Simulation summary

Al2Se3 in Cc, (010) slab, 13.4 Å film; PBE0@PBE; calculated VBM–CBM gap: 3.60 eV; vs experiment: bulk Al2Se3 (Cc): band gap 3.1 eV
orthorhombic ZnSb, (010) slab, 7.7 Å film; GGA-PBE; CBM depth below vacuum: 3.88 eV
ordered ScGa0.5Al0.5O3 in R3, neutral Al self-interstitial, 40-atom cell; GGA-PBEsol; calculated largest gap near EF: 2.506 eV; calculated E_LUMO − E_HOMO: 0.000 eV
Ta4ZrC5 in I4/m, N on the C site (next to 4 Ta and 2 Zr), 1 in 15; MACE-MPA-0 (machine-learned potential); substitution energy: -1.18 eV
PbSeO3, sheet; GGA-PBEsol; VBM depth below vacuum: 5.97 eV
TaSi in P63/mmc, (0001) slab, 14.8 Å film; r²SCAN (remark: doubtful: it includes the strain energy of another functional's geometry); surface energy γ: 1.41 J/m²
orthorhombic FeS2, As on the S site, 1 in 16; GGA-PBE (remark: doubtful: the moment doesn't fit the electron count, so bands are partly filled on this k-mesh); net spin magnetisation per cell: 0.846 μ_B; largest single-site spin moment (m_max): 0.190 μ_B
ordered Mg0.5Cd0.5S in R-3m, (11-20) slab, 3.8 Å film; GGA-PBE; calculated direct band gap: 1.588 eV
ZrHf2SSe5 in P3m1, Nb on the Hf site (site 1 of 2), 1 in 14; PBE+D3(BJ); net spin magnetisation per cell: 1 μ_B; largest single-site spin moment (m_max): 0.339 μ_B
alpha-Sn in Fd-3m, (110) slab, 11.6 Å film, hydrogen-capped; GGA-PBE; CBM depth below vacuum: 4.45 eV
ZrSiC2 in P63mc; PET-OMAD-S (machine-learned potential); stiffness matrix element C44: 30.25 GPa; Hill-averaged Poisson ratio: 0.343; longitudinal sound speed in the polycrystalline material: 7.231 km s⁻¹; speed of sound (shear waves, polycrystal): 3.536 km s⁻¹; Debye temperature derived from elastic moduli: 499.9 K
θ-CuAl2 in I4/mcm, neutral Al vacancy, 24-atom cell; GGA-PBE; avg. 1NN radial relaxation around the defect (+ outward, − inward): -0.019 Å; greatest distance moved by any host atom: 0.111 Å